Computed values

crystal  space group  case  functional  result  observed
MnBi2Te4  -  free-standing 2D crystal, both in-plane lattice constants changed by +6%  WC  largest local magnetic moment (spin contribution) 4.345 μ_B  -
Mg2CoF6  P-31c  -  PBE+U  largest local magnetic moment (spin contribution) 2.790 μ_B  -
Ba4Fe2O7  P21/c  -  PBE+U  largest local magnetic moment (spin contribution) 4.140 μ_B  -
Ba2CoSe2O6Cl2  Pnnm  -1.5% uniaxial strain parallel to [010]  GGA-PBEsol  largest local magnetic moment (spin contribution) 2.540 μ_B; total energy per atom referenced to zero strain 0.461 meV/atom; uniaxial stress (tension positive) -0.491 GPa  -
Rb3Co2Nb3O12  P-62m  -  r²SCAN  largest local magnetic moment (spin contribution) 2.790 μ_B  -
scandium chromite  R3c  -  HSE  largest local magnetic moment (spin contribution) 2.898 μ_B  ScCrO3 (Pnma): ordered moment 2.7 μB (for Cr, 1.5 K, neutron powder diffraction)
InMnO2  Pna21  -  PBE+U  largest local magnetic moment (spin contribution) 4.570 μ_B  -
MnZnS2  Cm  (010)-plane biaxial strain: -0.75%  GGA-PBEsol  largest local magnetic moment (spin contribution) 3.972 μ_B; total energy per atom referenced to zero strain 0.826 meV/atom; mean in-plane stress σ∥ (positive = tensile) -0.833 GPa  -